r²SCAN+rVV10 predicts that HgK4P2 (R-3m) (remark: without LO-TO splitting) has a top zone-centre optical mode of 335 cm^-1. When it is measured, the highest zone-centre phonon is 341 cm⁻¹ (powder, far-infrared absorption). r²SCAN+rVV10 gives BrCr2ISe2 (Pmmm) an enthalpy of formation of -0.8 eV per atom. DFT (r2SCAN) gives AsTh (P6_3/mmc) a magnetic moment of 0.0 μ_B/atom. r²SCAN+rVV10 predicts that Li8N2Pt (P6/mmm) has a density ρ of 3.65 g cm⁻³, an E_compound − E_competing phases of 125 meV per atom, an atomization energy per atom of 2.96 eV per atom and a N(EF) of 0.01 per eV per atom. DD-RSH-CAM with spin-orbit coupling gives NaBiP2S6 (Pc) a theoretical energy by which the lowest direct gap exceeds the band gap with the DD-RSH-CAM functional of 0.00 eV. DFT (r2SCAN) gives F3MgNa (I4/mcm) a magnetic moment of 0.0 μ_B/atom. DFT (r2SCAN) predicts that NaCl-type AsPa (wavelength: 633, thickness: 10) has a smallest principal value of ħω_p of 2.61 eV, a spectral reflectance at 633 nm of 25 %, a negative of the ratio of the real to the imaginary part of the permittivity at 633 nm of 0.00, a color coordinate L* of 59, an a* value of 4 and a b* value of -16. DFT (PBEsol) gives Y2ZnSi3 (P-6m2) a ρ(300 K) of 16 μΩ cm. r²SCAN+rVV10 gives AsPPd (C2) a total (electronic + ionic) dielectric constant of 22. DFT (r2SCAN) predicts that MgPtSi (F-43m) has a density ρ of 7.89 g cm⁻³, an atomization energy per atom of 4.66 eV per atom and a N(EF) of 0.427 per eV per atom. DFT (r2SCAN) predicts that tetragonal MgMoO6Sr2 has an enthalpy of formation of -2.9 eV per atom. DFT (r2SCAN) gives Ba2F7Sc (Immm) (remark: without LO-TO splitting) a top zone-centre optical mode of 455 cm^-1. r²SCAN+rVV10 predicts that Na3SbSe3 (P2_13) has a density ρ of 4.00 g cm⁻³, an E_compound − E_competing phases of -21 meV per atom and an atomization energy per atom of 3.03 eV per atom. DFT (r2SCAN) predicts that Ca6SiN2Se (P4/mmm) has a CBM effective mass of 0.38 mₑ. r²SCAN+rVV10 predicts that CuGe2LaNi (I-4m2) has a V/N of 17 Å^3/atom. DFT (r2SCAN) predicts that BaAlSiBi (I4/mmm) has a density ρ of 5.75 g cm⁻³, an E_compound − E_competing phases of 90 meV per atom, an atomization energy per atom of 3.63 eV per atom and a N(EF) of 0.20 per eV per atom. r²SCAN+rVV10 gives Ge2KP3Si (Pmc2_1) a density ρ of 2.95 g cm⁻³, an E_compound − E_competing phases of 6 meV per atom and an atomization energy per atom of 3.81 eV per atom. DFT (r2SCAN) predicts that F6InSc (R-3) has a magnetic moment of 0.0 μ_B/atom. r²SCAN, from the Fermi surface gives C2ReTa (P-6m2) an average plasma frequency ωp of 1.78 eV. DFT (r2SCAN) gives CsO3Pa (Pm-3m) a magnetic moment of 0.0 μ_B/atom. r²SCAN+rVV10 predicts that 2H-NbSe2 (P6_3/mmc) (remark: the magnetic order is undecided) has a maximum on-site magnetic moment of 0.52 μB, a saturation magnetic polarisation Js of 0.15 T, a magnitude of the spin polarisation P at the Fermi energy of 62 % and a FM stabilisation energy against the most favourable competing order of 3.3 meV per magnetic atom. DFT (r2SCAN) predicts that the (001) facet of HoO6TaTi (Pna2_1) has a surface energy γ of 1.4 J/m². r²SCAN+rVV10 gives HO2Sc (R3m) a density ρ of 3.11 g cm⁻³ and an atomization energy per atom of 5.88 eV per atom. Measurements on HO2Sc (orthorhombic, Cmcm) find a density of 3020 kg/m³, or 3.02 g/cm³. DFT (r2SCAN) gives HfNbReRu (F-43m) a density ρ of 14.03 g cm⁻³, an E_compound − E_competing phases of 100 meV per atom, an atomization energy per atom of 7.17 eV per atom and a N(EF) of 0.22 per eV per atom.